First-principles data

When a (010)-oriented orthorhombic PdSi surface (3.5-Å-thick slab) is calculated with DFT-PBEsol, the density of states within about 0.2 eV of the Fermi level is 0.486 states/eV per atom.
When a (001)-oriented B20 MnSi surface (6.7-Å-thick slab) is calculated with DFT-PBEsol, the density of states within about 0.2 eV of the Fermi level is 0.599 states/eV per atom, the spin polarisation near the Fermi level is -36.43 % and the largest spin moment on one atom is 2.571 μB.
When Ti2ZrCN2 in No. 156 is calculated with DFT-r2SCAN, the density of states within about 0.2 eV of the Fermi level is 0.358 states/eV per atom.
We ran DFT-PBEsol on a (10-10)-oriented intermetallic CaGa2 surface in No. 194 (3.8-Å-thick slab) and found that its density of states within about 0.2 eV of the Fermi level is 0.748 states/eV per atom.
We ran DFT-PBEsol on NbSiC2 in P63mc and found that its density of states within about 0.2 eV of the Fermi level is 0.418 states/eV per atom.
When a (110)-oriented L10 NiCu surface (14.0-Å-thick slab) is calculated with DFT-r2SCAN, the density of states within about 0.2 eV of the Fermi level is 1.290 states/eV per atom.
When a (100)-oriented surface of CoNi2Si6 (cobalt nickel silicide) in No. 71 (7.6-Å-thick slab) is calculated with DFT-PBEsol, the density of states within about 0.2 eV of the Fermi level is 0.260 states/eV per atom.
We ran DFT (LDA) on a (110)-oriented intermetallic AuInSn surface in No. 12 (10.7-Å-thick slab) and found that its density of states within about 0.2 eV of the Fermi level is 0.470 states/eV per atom.
We ran optB88-vdW on SnSiGe2 in No. 156 and found that its density of states within about 0.2 eV of the Fermi level is 0.038 states/eV per atom.
When the (110) surface of Fe in Fm-3m (7.2 Å film) is calculated with DFT-PBEsol (remark: doubtful), the density of states within about 0.2 eV of the Fermi level is 1.968 states/eV per atom.
When a (010)-oriented surface of TiSi (titanium silicide) in No. 65 (10.5-Å-thick slab) is calculated with DFT-PBE, the density of states within about 0.2 eV of the Fermi level is 0.701 states/eV per atom.
We ran DFT-PBEsol on a (110)-oriented surface of CoGe (cobalt germanide) in No. 221 (10.2-Å-thick slab) and found that its density of states within about 0.2 eV of the Fermi level is 0.652 states/eV per atom, its spin polarisation near the Fermi level is -3.15 % and its largest spin moment on one atom is 0.626 μB.
We ran DFT (LDA) on a (11-20)-oriented intermetallic Fe3CoPtNi surface in No. 156 (6.0-Å-thick slab) and found that its density of states within about 0.2 eV of the Fermi level is 1.012 states/eV per atom, its spin polarisation near the Fermi level is -53.00 % and its largest spin moment on one atom is 2.710 μB.
We ran optB88-vdW on a freestanding sheet of 3R-NbS2 (3-layer) and found that its density of states within about 0.2 eV of the Fermi level is 0.962 states/eV per atom.
We ran DFT-PBE on Nb2SnS (niobium tin sulfide) in No. 44 and found that its density of states within about 0.2 eV of the Fermi level is 0.473 states/eV per atom and its mean Fermi velocity is 3.237 10⁵ m/s.
We ran DFT (LDA) on a sheet of TiS2 in P-3m1 (5 layers) and found that its density of states within about 0.2 eV of the Fermi level is 0.211 states/eV per atom.
When Co (cubic close-packed (fcc), nanocrystalline, Fm-3m) is measured, the ordered moment is 1.8 μB (film, 21.6 nm, for Co, 300 K, SQUID magnetometry). We ran DFT-PBEsol on β-Co and found that its density of states within about 0.2 eV of the Fermi level is 1.139 states/eV per atom, its mean Fermi velocity is 3.767 10⁵ m/s, its spin polarisation near the Fermi level is -74.10 % and its largest spin moment on one atom is 1.631 μB.
When TaSi3C4 in No. 156 is calculated with DFT-PBE, the density of states within about 0.2 eV of the Fermi level is 0.295 states/eV per atom.
When a thin film exposing the (111) face of CoSi2 (cobalt silicide) (thickness ~12 Å, Cu replacing the outermost Si atoms) is calculated with DFT-r2SCAN (remark: doubtful), the density of states within about 0.2 eV of the Fermi level is 0.437 states/eV per atom.
We ran WC on the (001) surface of rock-salt SnAs in Fm-3m (17.1 Å film) (remark: doubtful) and found that its density of states within about 0.2 eV of the Fermi level is 0.503 states/eV per atom.
When alpha-AuSe in C2/m is calculated with PBE+D3(BJ), the density of states within about 0.2 eV of the Fermi level is 0.172 states/eV per atom.
When a (100)-oriented surface of RhNiAs (rhodium nickel arsenide) in No. 129 (12.4-Å-thick slab) is calculated with DFT-PBEsol, the density of states within about 0.2 eV of the Fermi level is 0.446 states/eV per atom.
When a thin film exposing the (001) face of Nb (thickness ~10 Å, Ag replacing the outermost Nb atoms) is calculated with DFT (LDA), the density of states within about 0.2 eV of the Fermi level is 1.049 states/eV per atom.
We ran DFT-PBEsol on a (11-20)-oriented intermetallic RuMo surface in No. 166 (6.9-Å-thick slab) and found that its density of states within about 0.2 eV of the Fermi level is 1.181 states/eV per atom.